First-principles data

Al₄PtLaGe₂ (R-3m)
functional: SevenNet-l3i5 (machine-learned potential)
E_form: -0.70 eV atom⁻¹

BaCu2O2 (I41/amd), at 9 GPa
functional: r2SCAN
atomic volume: 14.9 Å³ per atom
expt.: BaCu2O2 (I41/amd) at ambient pressure: volume 16.48 Å³/atom (diffraction)

CdSr₂O₃ (Imm2), biaxially strained by +1.6% in the (001) plane
functional: SevenNet-l3i5 (machine-learned potential)
atomic volume: 16.9 Å³ per atom

Hg₂Cd₃Te₅ (Imm2)
functional: HSE06
CBM effective mass: 0.06 m₀

Cu2Sb-type AlMnGe (P4/nmm), biaxially strained by +1% in the (110) plane
functional: HSE06
remark: doubtful
atomic volume: 16.8 Å³ per atom
expt.: unstrained AlMnGe (P4/nmm): volume 15.15 Å³/atom (diffraction)

PdNb₆Ta (Pm-3)
functional: optB88-vdW
atomic volume: 18.1 Å³ per atom

Al₂Zr₂Sc₄ON (I4/mmm), constrained to the Sc₄Zr₂In₂ON lattice
functional: HSE06
calculated band gap: 0.00 eV

Ga₂Na₂OSe₃ (C2)
functional: HISS+SOC
calculated band gap: 3.22 eV

Zr2TaNbGe2 (Immm), +1.5% biaxial strain in the (001) plane
functional: HSE06
atomic volume: 18.9 Å³ per atom

Ga₃C (R-3m), constrained to the Al₃C lattice
functional: PBEsol
ρ0λ within the basal plane: 8.219 10⁻¹⁶ Ω m²
ρλ figure of merit for c-axis transport: 10.69 10⁻¹⁶ Ω m²

BiSeBr (P6₃mc), biaxially strained by +0.75% in the (0001) plane
functional: HSE06+D3
atomic volume: 32.6 Å³ per atom

NbRb₂SeBr₃Cl₂ (Fmm2)
functional: r2SCAN+D3(BJ)-ATM
remark: doubtful: it includes the strain energy of another functional's geometry
E_form: -1.70 eV atom⁻¹

Cd₂SrCs₂S₄ (C2/m)
functional: PBEsol
transverse elastic wave velocity in the polycrystal: 1.857 km/s
θD from the mean sound velocity: 199.3 K

AgCsSe (P4/nmm)
functional: LDA
E_form: -0.66 eV atom⁻¹

Mg4Hg2Se4TeS (Cm)
functional: HSE12
remark: doubtful
orientationally averaged effective hole mass (harmonic average): 0.382 m₀

chalcopyrite MgSiN₂
functional: r2SCAN
atomic volume: 10.5 Å³ per atom

CaRb₂Cl₂I₂ (I4/mmm), biaxially strained by +2% in the (001) plane
functional: r2SCAN
atomic volume: 39.6 Å³ per atom

NiTi₆As₂ (P-62m)
functional: PBEsol
E_form: -0.74 eV atom⁻¹

RbGeSbBr₆ (P312)
functional: PBEsol+SOC
remark: doubtful
orientationally averaged effective hole mass (harmonic average): 5.314 m₀

Ga₂Ni₂Ba (I4/mmm)
functional: LDA
DOS near EF (about ±0.2 eV): 0.639 states/eV per atom

2H-WS₂ (P6₃/mmc), biaxially strained by -0.75% in the (0001) plane
functional: rev-vdW-DF2
atomic volume: 17.8 Å³ per atom
expt.: unstrained WS2 (P63/mmc): volume 17.68 Å³/atom (diffraction)

Hf₂S₃Se (Pm), biaxially strained by -0.75% in the (100) plane
functional: rVV10
atomic volume: 23.3 Å³ per atom

B2PN (I-42d)
functional: r2SCAN
bulk modulus B: 243 GPa

Sn₂Ba₃O₇ (Cmmm)
functional: TASK
calculated band gap: 3.27 eV